formula	symmetry	case	observed	theory	remark	result
Nb1 S3 Te1 W1	Pmm2	+2.4% strain applied along the [001] axis	-	vdW-DF-cx	doubtful	density of states N(E) averaged over approximately EF ± 0.4 eV 0.446 states/eV per atom
Pb2TiSnO6	Pmm2	-	-	r2SCAN	doubtful	harmonic mean of the directional hole effective masses 0.707 m₀
IrPdGe2	P21	-	-	PET-OMat-S (machine-learned potential)	-	Hill-averaged shear modulus GH 36.90 GPa; E_VRH 102.3 GPa; Poisson's ratio (Voigt–Reuss–Hill average) 0.387; longitudinal sound speed in the polycrystalline material 4.099 km/s; polycrystalline transverse sound velocity 1.761 km/s; ΘD (elastic) 237.7 K
intermetallic TiNbCo2	Pmm2	-	-	SevenNet-0 (machine-learned potential)	-	atomic volume 14 Å³ per atom
KBr	Pm-3m	-	KBr (Fm-3m): volume 35.94 Å³/atom (diffraction)	MACE-MPA-0 (machine-learned potential)	-	atomic volume 33 Å³ per atom
Hg2AsBr	R3m	-	-	LDA	-	density of states N(E) averaged over approximately EF ± 0.2 eV 0.152 states/eV per atom; Hill-averaged shear modulus GH 5.09 GPa; E_VRH 14.59 GPa; single-crystal elastic constant C11 65.01 GPa; single-crystal elastic constant C12 50.03 GPa; single-crystal elastic constant C13 17.64 GPa
vanadium aluminum oxide (VAlO3)	Pnma	-	-	PBE	doubtful: it includes the strain energy of another functional's geometry	total energy with respect to the R32 structure 69.49 meV per atom
stannite copper cadmium tin sulphide	I-42m	+1.2% biaxial strain parallel to (001)	unstrained Cu2CdSnS4 (tetragonal, I-42m): band gap 1.38 eV	PBEsol+D3(BJ)	-	calculated bandgap energy 0.0 eV